Calculated properties

We ran GGA-PBEsol on AgAsCa (space group P-6m2) and found that its cell volume per atom is 22.4 A^3/atom. Experiment gives AgAsCa (P-62m) a volume of 21.32 Å³/atom (diffraction). When C10H10Br2N2 (space group P-1) (at 1 GPa) is calculated with rVV10, the cell volume per atom is 10.9 A^3/atom. When hexalithium uranate (space group R-3m) (+2% uniaxial strain along [1-100]) is calculated with r²SCAN, the cell volume per atom is 11.5 A^3/atom. Experiment gives unstrained Li6UO6 (R-3m) a volume of 11.35 Å³/atom (diffraction). When C4GeNb2Ti (space group P3m1) is calculated with HSE, the cell volume per atom is 13.2 A^3/atom. We ran HSE on TiMoNi4Ag2 (space group P-4m2) and found that its cell volume per atom is 13.6 A^3/atom. When C9H8BrNS (space group P-1) is calculated with PET-OMat-S+D3(BJ) (machine-learned potential) (remark: doubtful: the cell's symmetry or starting geometry may have kept it from a lower structure), the cell volume per atom is 11.4 A^3/atom. When LiMg2Sc2 (space group I4/mmm) (+3% biaxial strain in the (100) plane) is calculated with SevenNet-0 (machine-learned potential), the cell volume per atom is 22.5 A^3/atom. When AsFeO6Sr2 (space group I4/m) (no spin) is calculated with GGA-PBEsol, the cell volume per atom is 11.0 A^3/atom. We ran rigid-ion Morse (force field) on MnO3Sr2 (space group C2/c) (+1% biaxial strain in the (001) plane) (remark: not the ground state) and found that its cell volume per atom is 16.2 A^3/atom. When Sn2H2Cl4 (space group P21/c) is calculated with rVV10, the cell volume per atom is 24.5 A^3/atom. We ran HSE on Ni2P2Sr (space group I4/mmm) (-1.2% biaxial strain in the (110) plane) and found that its cell volume per atom is 16.5 A^3/atom. We ran LDA on CoNi5PdPt (space group P4/mmm) and found that its cell volume per atom is 11.3 A^3/atom. When AuBiTe (space group C2/c) (+1.6% biaxial strain in the (001) plane) is calculated with GGA-PBEsol (remark: doubtful: it relaxed to a cell whose proportions differ from the given one's by over 8%), the cell volume per atom is 27.7 A^3/atom. We ran SCAN on AlAsCsH (space group P3m1) and found that its cell volume per atom is 24.7 A^3/atom. When MgO3Pd (space group P6_3/mmc) is calculated with MACE-MPA-0 (machine-learned potential), the cell volume per atom is 16.4 A^3/atom. We ran PET-OMat-S (machine-learned potential) on Al3B2GaN6 (space group P3m1) (at 10 GPa) and found that its cell volume per atom is 8.9 A^3/atom.